Calculated properties

Task: estimate the r²SCAN+rVV10+SOC result for C18H14O2Se2 in P-1 (remark: doubtful).
Answer: directionally averaged hole effective mass (harmonic mean) 1.481 m_e

Q: What does r2SCAN give for CuCo2Al3 in I4/mmm?
A: The formation energy from the elements is -0.42 eV/atom.

Q: What does HLE17 give for YbSbO4 in I4_1/amd (remark: 4f levels left out)?
A: The theoretical smallest direct gap is 2.965 eV.

Q: What does PBEsol give for VPt3 in Pm-3m (+2% biaxial strain in the (001) plane)?
A: The cell volume per atom is 14.7 Å³ per atom.
When unstrained VPt3 (Pm-3m) is measured, the volume is 14.59 Å³/atom (diffraction).

Task: estimate the TM result for Hf2FeSi in Amm2 (remark: doubtful: it includes the strain energy of another functional's geometry).
Answer: formation energy from the elements -0.60 eV/atom

Q: What does PET-OMat-S (machine-learned potential) give for Ga2BP2As in I-4m2 (same cell size and shape as Al2BP2As)?
A: The B0 is 88 GPa.

Q: What does SOGGA give for VMoO2 in R-3m?
A: The cell volume per atom is 10.3 Å³ per atom.

Task: estimate the PBEsol result for FePt5 in Cmmm ((001)-layered antiferromagnetic order).
Answer: D(E) averaged from about 0.4 eV below to about 0.4 eV above EF 1.054 states/eV per atom, maximum spin magnetic moment on a single atom 3.203 μ_B and energy relative to the ferromagnetically initialized state -6.75 meV per Fe atom

Q: What does optB88-vdW give for Ba3Au2Zn2P4 in P-3m1?
A: The D(E) averaged from about 0.4 eV below to about 0.4 eV above EF is 0.153 states/eV per atom.

Q: What does PET-OMat-S (machine-learned potential) give for Ag2FeCuSb2O8 in P-4 (remark: doubtful: it relaxed to a cell whose proportions differ from the given one's by over 8%)?
A: The lowest Γ-point phonon frequency excluding acoustic modes (imaginary reported as negative) is 32.83 1/cm.

Task: estimate the r2SCAN result for TiW2CrCo8 in P3m1.
Answer: formation energy from the elements 0.02 eV/atom

Task: estimate the PBEsol result for Ca2AlNbO6 in Fm-3m.
Answer: Poisson's ratio (Voigt–Reuss–Hill average) 0.257, vL (polycrystal) 8.680 km s⁻¹, speed of sound (shear waves, polycrystal) 4.967 km s⁻¹ and ΘD (elastic) 734.0 K

Q: What does LDA give for CdSnSSe in Pmm2 (remark: doubtful: it includes the strain energy of another functional's geometry)?
A: The formation energy from the elements is -0.37 eV/atom.

Q: What does EAM (force field) give for PdNi5 in P-62m (remark: without LO-TO splitting)?
A: The ω_max(Γ) is 284 1/cm.

Task: estimate the PET-OMat-S (machine-learned potential) result for Pt2PSb2Cl in P2_1 (remark: without LO-TO splitting).
Answer: ω_max(Γ) 320 1/cm

Task: estimate the r2SCAN result for Ru2MoNiAl4 in P4mm.
Answer: D(E) averaged from about 0.2 eV below to about 0.2 eV above EF 0.584 states/eV per atom